DFT results

Y2AlSi3 (Imm2) by r2SCAN => volume 19.8 Å³ per atom
W3B2 (P4/mbm, No. 127) by PBEsol => elastic constant C33 553.0 GPa, elastic constant C44 230.9 GPa, Poisson's ratio (Hill average) 0.269, longitudinal speed of sound in a polycrystal 6.012 km/s, transverse speed of sound in a polycrystal 3.378 km/s, elastic Debye temperature 497.7 K
V5Ge (Cmmm, No. 65) by HSE06 => energy of formation -0.29 eV per atom
Cu2InAlS4 (I-42m, No. 121) by PBEsol+U (remark: without LO-TO splitting) => top optical phonon 452 cm⁻¹
SrTi2N3 (Immm, No. 71) by PBEsol => bulk modulus 179 GPa
MgAlIn2 (I-4m2, No. 119), under biaxial strain of +3% in the (001) plane, other dimensions fixed by MACE-MPA-0 (machine-learned potential) => energy relative to the unstrained cell 10.76 meV/atom, mean in-plane stress, positive in tension 2.397 GPa
Li2SiF6 (P-31m) by RS-DDH => calculated band gap 14.49 eV
PtAg3 (Pm-3m, No. 221), external pressure of 8 GPa by EAM (force field) => volume 15.2 Å³ per atom
CaZrSb2 (R3m, No. 160) by MACE-MPA-0 (machine-learned potential) => shear modulus (Hill average) 27.86 GPa, Young's modulus (Hill average) 70.56 GPa, elastic constant C11 78.47 GPa, elastic constant C12 23.62 GPa, elastic constant C13 41.78 GPa, elastic constant C33 88.88 GPa
In3GaP2Sb2 (C2/m, No. 12) by PBEsol => lowest optical phonon at the zone centre (negative if imaginary) 42.57 cm⁻¹
Pt2CuGa (Fmmm, No. 69) by vdW-DF3-opt2 => density of states within about 0.4 eV of the Fermi level 0.252 states/eV per atom
TiSi (Cmcm, No. 63) by LDA => volume 14.2 Å³ per atom
Hf2W3Mn (R-3m, No. 166) by MACE-MPA-0 (machine-learned potential) => volume 17.5 Å³ per atom
RbIBrCl (R3m, No. 160) by RPA@r²SCAN => energy of mixing from RbIBr2 and RbICl2 in the R-3m structure 2.085 meV/atom
CsHI2 (I4/mcm, No. 140) by HSE06 => energy of formation -0.93 eV per atom
Rh2Ni2Mg3In (Fmmm, No. 69), (100) biaxial strain, ε = +3% by r2SCAN => longest distance from Rh to its first shell of neighbours 2.711 Å, strain normal to the (100) plane -2.639 %
Ni2SnPbO6 (R3, No. 146) by r²SCAN+rVV10 => largest spin moment on one atom 1.681 μB
AgCuHgSnTe4 (I-4, No. 82) by HSE06 => calculated smallest direct gap 0.337 eV, hole mass (harmonic mean over directions) 0.101 m_e
D03 Cu3Al, -0.75% uniaxial strain parallel to [111] by MS-PBEl => calculated band gap 0.00 eV
Hf3Au (Pm-3n) by rSCAN => density of states within about 0.2 eV of the Fermi level 0.851 states/eV per atom
SrMgSe2 (R3m, No. 160), in the unit cell of CaMgSe2 by HSE12s => calculated smallest direct gap 3.388 eV
NiAgSn (I4/mmm, No. 139) by r²SCAN+rVV10 => volume 17.2 Å³ per atom
MgAl2Te4 (P-42m, No. 111) by PBEsol => lowest optical phonon at the zone centre (negative if imaginary) 56.28 cm⁻¹, mean electronic relative permittivity 7.443, mean lattice thermal conductivity at 300 K 4.686 W/(m K), lattice thermal conductivity across the c axis at 300 K 5.698 W/(m K), lattice thermal conductivity along the c axis at 300 K 2.661 W/(m K), mean lattice thermal conductivity at 300 K with a single isotope of each element 4.821 W/(m K)
Al2B4N5P (R3, No. 146) by PBEsol (remark: doubtful: two programs disagree under PBEsol) => birefringence (extraordinary less ordinary index) 0.064
Mg2CuAlSe4 (I-42m, No. 121), under biaxial strain of +3% in the (100) plane, other dimensions fixed by PET-OMAD-S (machine-learned potential) (remark: without LO-TO splitting) => top optical phonon 319 cm⁻¹
ordered Sn0.25Si0.75 (Pmma, No. 51) by PBEsol => volume 23.1 Å³ per atom
CuCNSe (P63mc), on the lattice of CuCNS by r2SCAN => calculated smallest direct gap 2.208 eV
Pd5PtCu2 (I4/mmm) by PBEsol => density of states within about 0.4 eV of the Fermi level 0.971 states/eV per atom, shear modulus (Hill average) 68.25 GPa, Young's modulus (Hill average) 184.4 GPa, highest zone-centre vibration of the computed cell 266.0 cm⁻¹, energy of mixing from Pd3Cu and Pt3Cu in the Pm-3m structure -5.542 meV/atom, Poisson's ratio (Hill average) 0.351
NiCu2 (I4/mmm, No. 139), -0.8% uniaxial strain parallel to [110] by r2SCAN (remark: without LO-TO splitting) => top optical phonon 257 cm⁻¹
KCO2H (Cmcm, No. 63) by vdW-DF-cx => energy of formation -1.36 eV per atom [experimental value: formation enthalpy -679.7 kJ/mol (298.15 K, critically evaluated thermochemical data)]
CaYIr2 (P4/mmm) by PBEsol => elastic constant C33 130.6 GPa, elastic constant C44 59.19 GPa, Poisson's ratio (Hill average) 0.335, longitudinal speed of sound in a polycrystal 3.862 km/s, transverse speed of sound in a polycrystal 1.923 km/s, elastic Debye temperature 240.0 K
Nb3Pd (Cmmm, No. 65) by rev-vdW-DF2 => volume 17.2 Å³ per atom